crystal & space group & case & functional & volume per atom [Å3/atom] & experiment \\
\hline
TaMo3Se6Te2 & No. 8 & -1% uniaxial strain parallel to [100] & r2SCAN+D3(BJ) & 22 & - \\
bismuth trisulfide (Bi2S3) & No. 56 & +2.4% isotropic strain within the (001) plane & MACE-MPA-0 (machine-learned potential) & 31 & unstrained Bi2S3 (Pnma): volume 24.91 Å³/atom (diffraction) \\
Hg3Zn5S5Se3 & No. 156 & +1% isotropic strain within the (0001) plane & r²SCAN & 23 & - \\
SmTlTe2 & No. 166 & - & PBEsol & 34 & - \\
W2N3I3 & No. 6 & - & r2SCAN+rVV10 & 24 & - \\
Ta2Co3NiSi4 & C222 & - & PBEsol & 12 & - \\
Sc4P3S & No. 65 & - & SevenNet-0 (machine-learned potential) & 19 & - \\
CdSnCl6 & R-3 & - & MS0 & 25 & - \\
NbPtSe2Te2 & P-3m1 & - & r2SCAN+rVV10 & 24 & - \\
Hf4ZrRh & No. 123 & +1% uniaxial strain parallel to [001] & PBEsol & 20 & - \\
Ca3TaO6 & No. 12 & +3% isotropic strain within the (100) plane & r²SCAN & 14 & - \\
CuPd6Sb2 & P-62m & - & PBEsol & 16 & - \\
strontium orthoplumbate (Sr2PbO4) & No. 139 & - & r²SCAN & 16 & Sr2PbO4 (Pbam): volume 15.47 Å³/atom (diffraction) \\
TiIrCoCu & F-43m & - & PBEsol & 13 & - \\
Pb4CdS3Se2 & I4/mmm & -2.4% uniaxial strain along [001] & HSE06 & 26 & - \\
BaPbRuGe2 & No. 107 & - & optB88-vdW & 25 & - \\